Computed values

## Sc2PBi (P63/mmc), at 2 GPa
MACE-MPA-0 (machine-learned potential) results
volume per atom: 21.9 Å³ per atom

## TiRuO3 (titanium ruthenium oxide) (R-3, No. 148)
MACE-MPA-0 (machine-learned potential) results
remark: doubtful: it relaxed to a cell whose proportions differ from the given one's by over 8%
volume per atom: 10.7 Å³ per atom

## Co4CuAgAl2 (Cmmm), +3% biaxial strain in the (001) plane
PBEsol results
volume per atom: 12.3 Å³ per atom

## Rb2TeBr3Cl3 (Cm, No. 8)
PBEsol results
volume per atom: 32.3 Å³ per atom

## Lu4TeS5 (Pm, No. 6)
PBEsol results
volume per atom: 24.5 Å³ per atom

## Sn2GeSi (Pmm2, No. 25)
r2SCAN-L results
volume per atom: 28.0 Å³ per atom

## BeHg2ZnTe4 (beryllium mercury zinc telluride) (R3m, No. 160)
PET-OMat-S (machine-learned potential) results
volume per atom: 31.3 Å³ per atom

## KAsF6 (R-3)
PET-OMAD-S+D3(BJ) (machine-learned potential) results
volume per atom: 15.5 Å³ per atom
lab value: KAsF6 (R-3m): volume 14.11 Å³/atom (diffraction)

## ZrNiAs (P63/mmc)
r2SCAN results
volume per atom: 16.0 Å³ per atom

## CdZn4O5 (cadmium zinc oxide) (R3m, No. 160), +3% biaxial strain in the (0001) plane
PBEsol+D3(BJ) results
volume per atom: 12.8 Å³ per atom

## MgHgZnTe3 (P2)
PET-OMat-S (machine-learned potential) results
volume per atom: 29.9 Å³ per atom

## intermetallic Zr2AgZn (P4/mmm, No. 123)
PBEsol results
volume per atom: 18.5 Å³ per atom

## intermetallic WMoSn (I4/mmm, No. 139), +0.5% biaxial strain in the (001) plane
r2SCAN results
volume per atom: 18.8 Å³ per atom

## intermetallic Co2HfGa (P4/mmm, No. 123), +1.5% biaxial strain in the (001) plane
r2SCAN results
volume per atom: 13.5 Å³ per atom

## 1T-tin diselenide, +1% uniaxial strain along [0001]
rev-vdW-DF2 results
volume per atom: 26.5 Å³ per atom
lab value: unstrained SnSe2 (P-3m1): volume 25.64 Å³/atom (diffraction)

## ScPt2Zn3 (P6/mmm)
r2SCAN results
volume per atom: 16.1 Å³ per atom

## ScInC (R-3m)
SevenNet-0 (machine-learned potential) results
remark: doubtful: it relaxed to a cell whose proportions differ from the given one's by over 8%
volume per atom: 17.4 Å³ per atom

## Cs2PbClI5 (I4mm)
r2SCAN+rVV10 results
volume per atom: 42.6 Å³ per atom

## LiHfIrGe (F-43m)
PBEsol results
volume per atom: 14.8 Å³ per atom

## Nb3SnS8 (niobium tin sulfide) (P-3m1, No. 164)
rVV10 results
volume per atom: 21.6 Å³ per atom

## NbWPd2 (Pmmm)
SevenNet-0 (machine-learned potential) results
volume per atom: 15.8 Å³ per atom

## Ga2AlBP4 (Amm2, No. 38), -1.5% uniaxial strain along [010]
PBEsol results
volume per atom: 17.8 Å³ per atom

## rocksalt indium monoselenide (Fm-3m, No. 225), +1.5% biaxial strain in the (001) plane
vdW-DF3-opt2 results
remark: doubtful: the k-mesh, or the interpolation on it, may be too coarse
volume per atom: 25.5 Å³ per atom

## MgCdSn2Sb4 (magnesium cadmium tin antimonide) (I-4, No. 82)
SCAN+rVV10 results
volume per atom: 34.2 Å³ per atom

## In2Si2O7 (C2/m)
PBEsol results
volume per atom: 12.1 Å³ per atom
lab value: volume 11.89 Å³/atom (300 K, diffraction)

## InGa3P3Sb (R3m, No. 160), +1% biaxial strain in the (0001) plane
GFN1-xTB (tight binding) results
volume per atom: 24.7 Å³ per atom

## BaSrNi2O6 (barium strontium nickel oxide) (Fm-3m, No. 225)
PBEsol results
remark: doubtful
volume per atom: 11.2 Å³ per atom

## NaCaP (sodium calcium phosphide) (F-43m, No. 216)
MS2 results
volume per atom: 25.6 Å³ per atom

## intermetallic Ba2Ni3 (P-3m1, No. 164)
HSE06 results
volume per atom: 27.9 Å³ per atom

## RbKZn2P2 (rubidium potassium zinc phosphide) (P-3m1, No. 164)
PET-OMAD-S (machine-learned potential) results
volume per atom: 24.6 Å³ per atom

## SiO2 (P6322), +0.8% uniaxial strain along [0001]
PET-OMAD-S (machine-learned potential) results
volume per atom: 16.0 Å³ per atom
lab value: unstrained SiO2 (P3221): volume 12.56 Å³/atom (298 K, diffraction)

## MgLaAgAu (R3m)
PBEsol results
volume per atom: 22.8 Å³ per atom